{"compound": "CaIrO3-type iron sesquioxide", "method": "r2SCAN-L", "D(E) averaged from about 0.2 eV below to about 0.2 eV above EF [states/eV per atom]": 0.752, "spin polarisation near the Fermi level [%]": 2.65, "max. atomic spin moment ms [μ_B]": 3.879, "lab value": "Fe2O3 (α, corundum, R-3c): ordered moment 5 μB (for Fe, approximate, neutron diffraction)"}
{"compound": "ordered SnTe0.5Se0.5", "space_group": "P-6m2", "method": "DFT-r2SCAN", "D(E) averaged from about 0.2 eV below to about 0.2 eV above EF [states/eV per atom]": 0.147, "avg. Fermi velocity vF [10⁵ m/s]": 5.770}
{"compound": "A15 Zr3Au", "space_group": "Pm-3n", "system": "+3% biaxial strain in the (111) plane", "method": "DFT-HSE06", "D(E) averaged from about 0.2 eV below to about 0.2 eV above EF [states/eV per atom]": 0.606}
{"compound": "AlB2-type zirconium boride", "system": "ε_[1-100] = -1%, uniaxial", "method": "SOGGA", "D(E) averaged from about 0.2 eV below to about 0.2 eV above EF [states/eV per atom]": 0.106, "total energy per atom referenced to zero strain [meV atom⁻¹]": 1.815, "uniaxial stress (tension positive) [GPa]": -5.743}
{"compound": "Co1 Ge2 Hf1 Y1", "space_group": "I-4m2", "method": "DFT-r2SCAN", "D(E) averaged from about 0.2 eV below to about 0.2 eV above EF [states/eV per atom]": 0.555, "spin polarisation near the Fermi level [%]": 12.99, "max. atomic spin moment ms [μ_B]": 1.367}
{"compound": "B2 Ga2 Ru3", "space_group": "Cmmm", "method": "DFT-r2SCAN", "D(E) averaged from about 0.2 eV below to about 0.2 eV above EF [states/eV per atom]": 0.407, "G_Hill [GPa]": 60.95, "VRH-averaged elastic modulus E [GPa]": 168.8, "isotropic Poisson ratio (VRH)": 0.385, "speed of sound (longitudinal, polycrystalline) [km s⁻¹]": 5.781, "transverse sound velocity vt of the polycrystalline aggregate [km s⁻¹]": 2.501}
{"compound": "O5 Ti4", "space_group": "I4/m", "system": "+2% biaxial strain in (001), no Poisson relaxation", "method": "GFN1-xTB (tight binding)", "D(E) averaged from about 0.2 eV below to about 0.2 eV above EF [states/eV per atom]": 2.488, "total energy per atom referenced to zero strain [meV atom⁻¹]": 8.885, "mean in-plane stress (negative in compression) [GPa]": 5.002}
{"compound": "Co2C", "space_group": "Pnnm", "method": "LAK", "remark": "doubtful: the average over energy may be far from the value at the Fermi level itself, and can even change the other way", "D(E) averaged from about 0.2 eV below to about 0.2 eV above EF [states/eV per atom]": 0.879}
{"compound": "Cu1 Mo1 Ru1 W1", "space_group": "Pmm2", "system": "at 7.5 GPa", "method": "DFT-r2SCAN", "D(E) averaged from about 0.2 eV below to about 0.2 eV above EF [states/eV per atom]": 0.689, "avg. Fermi velocity vF [10⁵ m/s]": 4.270}
{"compound": "Fe1 Mn1 Ni3", "space_group": "Cmcm", "system": "at 7.5 GPa", "method": "DFT-r2SCAN", "D(E) averaged from about 0.2 eV below to about 0.2 eV above EF [states/eV per atom]": 0.497, "spin polarisation near the Fermi level [%]": -42.56, "max. atomic spin moment ms [μ_B]": 3.662}
{"compound": "Cu3 Mn1 Ni1 Pd4", "space_group": "Fmm2", "system": "at 4 GPa", "method": "DFT-r2SCAN", "D(E) averaged from about 0.2 eV below to about 0.2 eV above EF [states/eV per atom]": 0.450, "spin polarisation near the Fermi level [%]": -35.42, "max. atomic spin moment ms [μ_B]": 3.977}
{"compound": "neodymium copper oxide", "space_group": "I4/mmm", "method": "DFT-PBEsol", "D(E) averaged from about 0.2 eV below to about 0.2 eV above EF [states/eV per atom]": 1.673, "spin polarisation near the Fermi level [%]": 95.40, "max. atomic spin moment ms [μ_B]": 2.716, "lab value": "ordered moment 1.3 μB (for Nd, roughly, at 0.4 K, by neutron scattering, on a single crystal)"}
{"compound": "Hf1 Ta1", "space_group": "Pm-3m", "system": "-1.5% (001) biaxial strain", "method": "DFT-r2SCAN", "D(E) averaged from about 0.2 eV below to about 0.2 eV above EF [states/eV per atom]": 1.771, "avg. Fermi velocity vF [10⁵ m/s]": 4.360, "mean in-plane stress (negative in compression) [GPa]": -0.225}
{"compound": "Pt1 Se3 Te1 Zr1", "space_group": "Cm", "system": "at 1.5 GPa", "method": "DFT (LDA)", "D(E) averaged from about 0.2 eV below to about 0.2 eV above EF [states/eV per atom]": 0.260}
{"compound": "Cr1 Rh6 Y1", "space_group": "P4/mmm", "method": "DFT-r2SCAN", "D(E) averaged from about 0.2 eV below to about 0.2 eV above EF [states/eV per atom]": 0.809}
{"compound": "Ag6 Si1", "space_group": "P4/mmm", "method": "DFT-r2SCAN", "D(E) averaged from about 0.2 eV below to about 0.2 eV above EF [states/eV per atom]": 0.303}